First-principles data

CsNa2RhCl6 (space group R-3), at 6 GPa
functional: SevenNet-0 (machine-learned potential)
frequency of the lowest Γ-point optical mode (negative values denote imaginary frequencies): 52.21 cm^-1

MgZn4S3Te2 (space group R3m)
functional: MACE-MPA-0 (machine-learned potential)
formation energy: -0.67 eV per atom

tetragonal Cl1 H1 In1 (space group I4/mmm, #139), P = 6 GPa
functional: PET-OMAD-S (machine-learned potential)
volume per atom: 17.6 Å3/atom

fluorite-type cobalt disilicide, biaxially strained by -1% in the (001) plane
functional: AM05
volume per atom: 12.3 Å3/atom
lab value: unstrained CoSi2 (Fm-3m): volume = 12.87 Å³/atom (diffraction)

SrPbSO6 (space group P312)
functional: SevenNet-l3i5+D3(BJ) (machine-learned potential)
volume per atom: 13.5 Å3/atom

beta-Sn (space group I41/amd), +0.5% uniaxial strain along [001]
functional: GFN1-xTB (tight binding)
energy relative to the unstrained structure: 0.408 meV per atom
uniaxial stress (tension positive): 1.417 GPa

tetragonal Cd5 S1 Te4 (space group I-4m2, #119)
functional: PET-OMAD-S (machine-learned potential)
volume per atom: 32.1 Å3/atom

tetragonal Cd2 Po1 Se1 (space group I-42d, #122)
functional: PBEsol
volume per atom: 32.4 Å3/atom

MgCdZn2SeS3 (space group Cm)
functional: PBEsol
direction-averaged optical dielectric constant: 5.861
directionally averaged long-wavelength refractive index: 2.421

tetragonal Ge2 Ta1 Ti2 V1 (space group P-4m2, #115)
functional: TPSS
remark: doubtful: it includes the strain energy of another functional's geometry
formation energy: -0.56 eV per atom

Ti3W5 (space group Im-3m)
functional: PET-MAD-S 1.6 (machine-learned potential)
frequency of the lowest Γ-point optical mode (negative values denote imaginary frequencies): 120.2 cm^-1

SnSi5 (space group I-4m2)
functional: WC
bulk modulus K: 80 GPa

L12 Ni3Ge (space group Pm-3m), -4.5% biaxial strain in the (111) plane
functional: PBEsol+DMFT
largest long-lived d-shell local moment in the paramagnetic state: 0.073 μ_B
largest instantaneous d-shell magnetic moment: 0.992 μ_B
quasiparticle mass enhancement 1/Z: 1.478

rhombohedral Ag1 Al4 (space group R-3m, #166), +1% axial strain in the [11-20] direction
functional: r²SCAN
unit-cell parameter c: 33.85 Å
crystallographic density D_x: 4.402 g/cm3
mean nearest-neighbor separation: 2.799 Å
shortest Ag–X distance (X in the first shell): 2.807 Å
d_max from Ag to its first coordination shell: 2.902 Å
average transverse strain: -0.230 %

monoclinic Al1 Ga1 S2 Se1 (space group Cm, #8), +1.2% axial strain in the [010] direction
functional: evGW@r2SCAN
theoretical band gap: 3.82 eV

Sn2TeSe4S2 (space group C2)
functional: rVV10
volume per atom: 26.6 Å3/atom

Y2Rh6BC (space group Fm-3m)
functional: PBEsol
density of states within about 0.2 eV of the Fermi energy: 0.562 states/eV per atom
G_H: 89.24 GPa
Young's modulus (Voigt–Reuss–Hill average): 234.6 GPa
elastic stiffness coefficient c11: 371.0 GPa
elastic stiffness coefficient c12: 130.8 GPa
elastic stiffness coefficient c44: 73.03 GPa

cubic Ag1 Au1 Ca1 La1 (space group F-43m, #216), in the SrCaAuAg lattice
functional: r2SCAN+SOC
theoretical band gap: 0.00 eV

TaHfInC (space group P-3m1)
functional: PBEsol
formation energy: -0.62 eV per atom

trigonal Cu1 Sb1 Sn1 (space group P3m1, #156)
functional: WC
density of states within about 0.2 eV of the Fermi energy: 0.417 states/eV per atom
mean Fermi speed: 10.38 10⁵ m/s

rhombohedral Bi4 Se1 Te5 (space group R-3m, #166), +1.6% axial strain in the [1-100] direction
functional: LDA
frequency of the lowest Γ-point optical mode (negative values denote imaginary frequencies): 20.44 cm^-1

SrLiCu2 (space group R-3m)
functional: PBEsol
volume per atom: 20.5 Å3/atom

rock-salt lead monotelluride, +2.4% axial strain in the [111] direction
functional: SevenNet-0 (machine-learned potential)
energy relative to the unstrained structure: 2.144 meV per atom
uniaxial stress (tension positive): 0.826 GPa

orthorhombic As3 B1 In3 Sb1 (space group Pmm2, #25)
functional: sX-LDA
theoretical band gap: 0.00 eV